DFT results

r²SCAN run on Sr6Ca2MgTe9 (space group P-3m1) finished: computed least direct gap = 2.67 eV
HSE run on B25C6N25 (space group Pm) finished: computed least direct gap = 3.52 eV
HSE run on BiKTeSe (space group R3m) finished: computed least direct gap = 1.97 eV
r²SCANh run on Ca2H2Te (space group P-3m1) finished: computed least direct gap = 2.85 eV, density = 3.27 g/cm³, energy above competing phases = 101 meV/atom
HSE run on rhombohedral Nb2PbO6 (space group R3m) finished: computed least direct gap = 4.04 eV, computed band gap with spin-orbit coupling = 3.97 eV
HSE run on MoLaBO6 (space group P21) finished: computed least direct gap = 5.36 eV
HSE run on Pt2Zn2GeO8 (space group C2/m) finished: computed least direct gap = 2.04 eV
HSE run on Y4Ba4K8Se11SI3Br (space group Pm) finished: computed least direct gap = 2.78 eV
HSE run on In7CuSe10 (space group P1) finished: computed least direct gap = 1.53 eV, computed band gap with spin-orbit coupling = 1.38 eV
HSE run on AgSe (space group Pbca) finished: computed least direct gap = 1.38 eV
HSE run on MgBa4Ge2N6 (space group Fddd) finished: computed least direct gap = 2.89 eV
HSE run on ordered Cd0.25Zn0.75Se (space group P21) finished: computed least direct gap = 2.22 eV, computed band gap with spin-orbit coupling = 2.08 eV [experiment: Cd0.25Zn0.75Se (alloy, F-43m): band gap 2.46 eV (film, 15 K, photoluminescence)]